DFT results

Task: estimate the WC result for rock-salt CaSe (space group Fm-3m).
Answer: volume 25.3 Å³/atom

Q: What does r2SCAN give for β-tungstic oxide (space group Pbcn, no. 60) (+0.5% uniaxial deformation along [100])?
A: The lowest optical phonon at the zone centre (negative if imaginary) is -38.21 cm⁻¹.

Q: What does r2SCAN give for NbRu2Al (space group Fm-3m, no. 225) ([001] axis strained by +1.6%, remaining dimensions unchanged)?
A: The density of states within about 0.2 eV of the Fermi level is 0.042 states/eV per atom, the energy relative to the unstrained cell is 4.930 meV/atom and the uniaxial stress, positive in tension is 6.666 GPa.

Task: estimate the DD-RSH-CAM result for ordered Cs0.5K0.5NaTe (space group P4mm, no. 99) (+2.4% (110) biaxial strain, out-of-plane dimension fixed).
Answer: calculated band gap 3.36 eV

Experiment gives unstrained CaMn2Sb2 (trigonal CaAl2Si2-type, P-3m1) an ordered moment of 2.8 μB (for Mn, neutron diffraction).
Q: What does r2SCAN give for CaMn2Sb2 (space group P21/m, no. 11) (same cell size and shape as CaMn2Bi2)?
A: The density of states within about 0.2 eV of the Fermi level is 0.356 states/eV per atom, the spin polarisation near the Fermi level is 41.42 % and the largest spin moment on one atom is 4.381 μB.

Q: What does rVV10 give for Al2PbBr6 (space group R3, no. 146)?
A: The electron effective mass is 1.53 m_e.

Q: What does PBEsol give for TiSi3O8 (space group Pmmm, no. 47)?
A: The bulk modulus is 268 GPa.

Q: What does LDA+U give for GaVO4 (space group F-43m)?
A: The volume is 21.9 Å³/atom.

Experimentally, unstrained AgIn2 (C16, I4/mcm) has a band gap of 0 eV (a metal, no gap).
Q: What does HSE06 give for φ-AgIn2 (space group I4/mcm) (-3% biaxial strain in the (001) plane, other dimensions held)?
A: The calculated band gap is 0.00 eV.

Task: estimate the r2SCAN+D3(BJ)-ATM result for Ca2In2S5 (space group P-3m1, no. 164).
Answer: electron effective mass 0.23 m_e

Task: estimate the TM result for NaLaVO4 (space group P4/nmm, no. 129) (-0.75% uniaxial deformation along [001]) (remark: not the ground state).
Answer: largest spin moment on one atom 0.923 μB

Task: estimate the PET-OMAD-S (machine-learned potential) result for WSi3C4 (space group Amm2, no. 38).
Answer: formation energy 0.15 eV/atom